Simulation summary

At the GGA-PBEsol level, ordered TlGaSe$_{0.5}$Te$_{1.5}$ in Pma2, no. 28 shows an average volume per atom of 28.4 Å³/atom. According to GGA-PBEsol, ordered Al$_{0.75}$Ga$_{0.25}$N in P6$_{3}$mc, no. 186 has an average volume per atom of 10.7 Å³/atom. At the PBE+D3(BJ) level, Sb2InGaSe4Te2 in Cm shows an average volume per atom of 26.3 Å³/atom. At the PET-OMat-S (machine-learned potential) level, AuCo$_{2}$NiSn$_{4}$ intermetallic in P2/m, no. 10 shows an average volume per atom of 18.7 Å³/atom. According to GGA-PBEsol, ScOs2 in P63/mmc has an average volume per atom of 16.3 Å³/atom. At the GGA-PBE level, AlZr intermetallic in P-6m2, no. 187 shows an average volume per atom of 20.0 Å³/atom. In experiments on GeSe (Pnma), the volume is 22.57 Å³/atom (diffraction). According to LDA, alpha-germanium monoselenide has an average volume per atom of 21.6 Å³/atom. According to PBE+D3(BJ), ordered MoSe$_{1.5}$Te$_{0.5}$ in Cm, no. 8 has an average volume per atom of 20.8 Å³/atom. According to r²SCAN, Y$_{2}$SeTe$_{2}$ in Amm2, no. 38 has an average volume per atom of 35.8 Å³/atom. According to PET-OMat-S (machine-learned potential), ordered Na$_{0.75}$Li$_{0.25}$I in R-3m, no. 166 has an average volume per atom of 32.9 Å³/atom. In experiments on LaOI (P4/nmm), the volume is 26.12 Å³/atom (diffraction). At the PBE+D3(BJ) level, LaOI in P4/nmm shows an average volume per atom of 25.7 Å³/atom. At the SevenNet-l3i5 (machine-learned potential) level, Mg$_{2}$CdZn$_{3}$O$_{6}$ (magnesium cadmium zinc oxide) in Cm, no. 8 shows an average volume per atom of 13.0 Å³/atom. According to SevenNet-0 (machine-learned potential), L11 PtCu in R-3m has an average volume per atom of 14.0 Å³/atom. According to GGA-PBEsol, ordered In$_{0.5}$Ga$_{1.5}$O$_{3}$ in R3, no. 146 has an average volume per atom of 10.4 Å³/atom. At the SevenNet-0+D3(BJ) (machine-learned potential) level, InAlO$_{3}$ (indium aluminum oxide) in C2/m, no. 12 shows an average volume per atom of 12.0 Å³/atom. According to PET-OMat-S (machine-learned potential), B27 titanium monosilicide has an average volume per atom of 14.9 Å³/atom. According to LDA, GeSiO4 in C2 has an average volume per atom of 14.2 Å³/atom. As measured, PdTe2 (P-3m1) has a volume of 23.90 Å³/atom (113 K, diffraction). At the PET-MAD-S 1.6 (machine-learned potential) level, 1T-palladium ditelluride shows an average volume per atom of 25.3 Å³/atom. At the PET-MAD-S 1.6 (machine-learned potential) level, ordered Ta$_{0.25}$Nb$_{0.75}$P in C2, no. 5 shows an average volume per atom of 15.9 Å³/atom. According to SevenNet-0 (machine-learned potential), Ga4AsSb3 in Cm has an average volume per atom of 28.4 Å³/atom. As measured, Cs3Sb2Br9 (P-3m1) has a volume of 37.80 Å³/atom (diffraction). According to GGA-PBEsol, layered perovskite caesium antimony bromide has an average volume per atom of 36.8 Å³/atom. According to PET-OMAD-S (machine-learned potential), ordered Ge$_{0.5}$Si$_{3.5}$C in Cm, no. 8 has an average volume per atom of 15.7 Å³/atom. At the GGA-PBEsol level, bismuth oxytelluride in I4/mmm, no. 139 shows an average volume per atom of 19.8 Å³/atom. As measured, Mg (P63/mmc) has a volume of 23.79 Å³/atom (diffraction). According to PET-MAD-S 1.6 (machine-learned potential), hcp magnesium metal in P6$_{3}$/mmc, no. 194 has an average volume per atom of 22.8 Å³/atom.